Simulation summary

Within GGA-PBEsol, ordered TlCl0.5Br0.5 (P4/mmm) is found to have a calculated Eg (direct) of 1.756 eV.
Within revTPSS, Pb1 S2 Ta1 (P63/mmc) is found to have an electronic density of states near the Fermi level (within about 0.2 eV) of 0.316 states/eV per atom.
Within SevenNet-l3i5 (machine-learned potential), Ag1 Mo1 (P-6m2) is found to have a formation energy from the elements of 0.6 eV/atom.
ordered Nb0.8Ta0.2N (C2/m) was studied in GGA-PBE, where its crystal density equals 9.518 g/cm^3, its average nearest-neighbor distance ⟨dNN⟩ equals 2.172 Å, its lattice constant a equals 10.35 Å, its cell parameter along the b axis equals 3.102 Å, its c-axis lattice parameter equals 7.785 Å and its angle between the a and c axes of the conventional cell equals 119.6 °.
O8 Ta3 W1 (Cmmm) was studied in r²SCAN, where its electronic density of states near the Fermi level (within about 0.4 eV) equals 0.413 states/eV per atom.
Cr2 Fe1 Mn1 (P4/mmm) was studied in LAK, where its magnetic moment equals 0.7 Bohr magnetons per atom.
hexagonal-diamond Ge (P63/mmc) was studied in GGA-PBEsol, where its frequency of the lowest Γ-point optical mode (negative values denote imaginary frequencies) equals 48.74 cm^-1.
Within SevenNet-0 (machine-learned potential), Cd1 Hg5 S6 (P1) is found to have a formation energy from the elements of -0.2 eV/atom.
A sheet of InSe (-0.5% biaxial strain in its plane) was studied in r2SCAN+D4, where its ΔE vs. the undeformed cell equals 0.477 meV per atom and its mean in-plane 2D stress (positive = tensile) equals -0.389 N/m.
ThRu2 (Fd-3m) was studied in PET-OMat-S (machine-learned potential), where its formation energy from the elements equals -0.3 eV/atom. Measurements on ThRu2 (Fd-3m) find a formation enthalpy of -86.5 kJ/mol (give or take 0.017, by direct synthesis calorimetry).
Within GGA-PBEsol, rock-salt InN (Fm-3m) is found to have a crystal density of 8.509 g/cm^3, an average nearest-neighbor distance ⟨dNN⟩ of 2.325 Å, a lattice constant a of 4.650 Å and a d_min(In–any atom) of 2.325 Å. Experimentally, InN (wurtzite, P63mc) has a density of 6.88 g/cm³ (300 K).
Within r²SCAN, Au7 Rb4 Sn2 (R-3m) (under uniaxial strain of -0.75% in the [0001] direction) is found to have a lattice constant a of 6.878 Å, a c-axis lattice parameter of 28.98 Å, a crystal density of 8.217 g/cm^3, an average nearest-neighbor distance ⟨dNN⟩ of 2.934 Å, a shortest Rb nearest-neighbour distance of 3.585 Å and a longest Rb–neighbour distance in the first coordination sphere of 4.479 Å. Measurements on unstrained Au7 Rb4 Sn2 (R-3m) find a = 6.801, c = 29.09 Å (diffraction).
Ag1 Cr1 S1 Se1 (R3m) was studied in PET-OMat-S (machine-learned potential), where its volume per atom equals 19 Å3/atom.
Within GGA-PBE, Hf2Zr3O10 (I4/mmm) (-1.5% biaxial strain in the (001) plane, other dimensions held) is found to have an average nearest-neighbor distance ⟨dNN⟩ of 2.183 Å, a shortest Hf nearest-neighbour distance of 2.179 Å and a longest Hf–neighbour distance in the first coordination sphere of 2.179 Å.
Within RPBE, Ga4As3P (Pmm2) is found to have a calculated Eg (direct) of 0.308 eV. Experimentally, Ga4As3P (alloy, F-43m) has a band gap of 1.72 eV (film, photoluminescence).
Within LDA, Cu1 W1 (R-3m) is found to have an electronic density of states near the Fermi level (within about 0.2 eV) of 0.593 states/eV per atom and a ⟨vF⟩ of 5.866 10⁵ m/s.
Within GGA-PBE, ordered Zr0.5Ti0.5Se2 (P-4m2) (pressure: 1 GPa) (remark: doubtful) is found to have an electronic density of states near the Fermi level (within about 0.2 eV) of 0.115 states/eV per atom.
Al1 Ga2 O6 Sc1 (R3) (-2% (0001) biaxial strain) was studied in PBEsol0, where its calculated band-gap energy equals 7.0 eV.
SnSiO4 (I41md) was studied in r2SCAN+rVV10, where its effective mass of electrons equals 0.30 m_e.
Within r²SCAN, Cr2 Mg1 O4 (I41/amd) (+1% (001) biaxial strain) is found to have an effective mass of electrons of 0.92 m_e.
Within r2SCAN+D3(BJ), Bi3 Sb1 Se3 Te3 (Cm) (+3% (001) biaxial strain) is found to have a calculated Eg (direct) of 0.767 eV.
Within GGA-PBE, B2 CaTl (strained +2.25% in shear between [001] and [110]) is found to have an electronic density of states near the Fermi level (within about 0.2 eV) of 0.520 states/eV per atom, a ⟨vF⟩ of 8.937 10⁵ m/s, a ΔE vs. the undeformed cell of 1.382 meV per atom and a shear stress τ of 0.645 GPa.
Within HSE, As2 Ga2 In2 P1 Sb1 (Pmm2) ([001] axis strained by +1.6%, remaining dimensions unchanged) is found to have a calculated band-gap energy of 0.5 eV.
Co1 Pd1 Si2 (P21/m) was studied in PET-OMat-S (machine-learned potential), where its frequency of the lowest Γ-point optical mode (negative values denote imaginary frequencies) equals 119.2 cm^-1.